{"compound": "SnGe2O6", "space_group": "P42/mnm", "system": "(101) surface", "method": "DFT (r2SCAN)", "surface energy [J/m²]": 0.96}
{"compound": "Hf4SiN2", "space_group": "Cmcm, #63", "method": "r2SCAN, for the best-conducting or the mean polarisation", "remark": "above a zero of ε1 at 0.81 eV that is too damped to count", "energy of the lowest plasmon for the best-conducting or the mean polarisation [eV]": 18.74}
{"compound": "strontium magnesium nitride (SrMg2N2)", "space_group": "P-3m1, #164", "method": "DFT (r2SCAN)", "lattice thermal conductivity along a at 300 K by the Boltzmann equation in r2SCAN [W/(m K)]": 12.05, "lattice thermal conductivity along b at 300 K by the Boltzmann equation in r2SCAN [W/(m K)]": 12.05, "lattice thermal conductivity along c at 300 K by the Boltzmann equation in r2SCAN [W/(m K)]": 7.96, "free path beyond which half of the heat is carried at 300 K by the Boltzmann equation in r2SCAN [nm]": 45.8, "mean lattice thermal conductivity with one isotope of each element at 300 K by the Boltzmann equation in r2SCAN [W/(m K)]": 10.87, "share of the heat-carrying phonons' scattering that is by four-phonon collisions at 300 K by the Boltzmann equation in r2SCAN [%]": 7.0}
{"compound": "In2GeSe", "space_group": "I-42d, #122", "method": "hybrid DFT (HSE06)", "calculated least direct gap [eV]": 0.49}
{"compound": "SrAl2O4", "space_group": "P21", "expt.": "volume = 13.71 Å³/atom (diffraction)", "method": "hybrid DFT (HSE06)", "volume [Å³ per atom]": 13.8}
{"compound": "tantalum molybdenum boride (TaMo2B2)", "space_group": "P4/mbm, #127", "method": "r2SCAN, from the Fermi surface", "mean plasma frequency [eV]": 5.04}
{"compound": "lithium ytterbium antimonide (LiYbSb)", "space_group": "Pnma, #62", "method": "r2SCAN+rVV10", "density [g/cm³]": 7.20, "energy above competing phases [meV/atom]": -67, "cohesive energy [eV/atom]": 3.28, "states at Fermi level [per eV per atom]": 0.30}
{"compound": "KAg2PS4", "space_group": "I-42m, #121", "method": "hybrid DFT (HSE06)", "highest vibration at Γ, without the longitudinal shift, in HSE06 [cm⁻¹]": 542, "strength of the strongest infrared line in HSE06 [km/mol per formula unit]": 939, "strength per volume of all the infrared lines in HSE06 [km/mol per Å³]": 11.58, "share of the strongest infrared line in the strength of all, in HSE06 [%]": 44, "frequency of the strongest infrared line in HSE06 [cm⁻¹]": 542}
{"compound": "Hf2AlN MAX phase", "method": "Boltzmann equation in r2SCAN", "remark": "without scattering by electrons; metallic, and in good metals electrons carry most of the heat; the lattice part leaves out scattering by electrons, so may be too high", "electronic thermal conductivity by Wiedemann Franz at 300 K (r2SCAN) [W/(m K)]": 40.00, "ratio of the best direction's lattice thermal conductivity to the worst's at 300 K by the Boltzmann equation in r2SCAN": 1.73, "lattice thermal conductivity in its worst direction at 300 K by the Boltzmann equation in r2SCAN [W/(m K)]": 16.17, "mean lattice thermal conductivity in r2SCAN at 300 K [W/(m K)]": 24.09}
{"compound": "ordered CuAlTe1.5S0.5", "space_group": "C2, #5", "method": "DFT (r2SCAN)", "net magnetic moment [μB per atom]": 0.00}
{"compound": "bismuth nickel oxide (Bi2NiO6)", "space_group": "P4_2/mnm, #136", "method": "Boltzmann equation in r2SCAN+U", "share of the lattice thermal conductivity that is tunnelling between modes at 300 K by the Boltzmann equation in r2SCAN+U [%]": 2.55, "mean width of the phonons, as a share of their frequency, in r2SCAN+U at 300 K [%]": 1.3}
{"compound": "In2AsS", "space_group": "P4/mmm, #123", "method": "DFT (r2SCAN)", "resistivity at 300 K of a square wire 8 nm wide in r2SCAN, with any correction for spin-orbit coupling [μΩ cm]": 26.1, "Drude lifetime of the electrons at 300 K in r2SCAN, with any correction for spin-orbit coupling [fs]": 8.2, "phonon-limited resistivity at 77 K by Ziman's formula [μΩ cm]": 2.69, "plasma energy in r2SCAN, with any correction for spin-orbit coupling [eV]": 5.92, "rise of the phonon-limited resistivity with temperature at 300 K in r2SCAN, with any correction for spin-orbit coupling [% per K]": 0.359, "ratio of the highest to the lowest resistivity by direction in r2SCAN, with any correction for spin-orbit coupling": 1.23}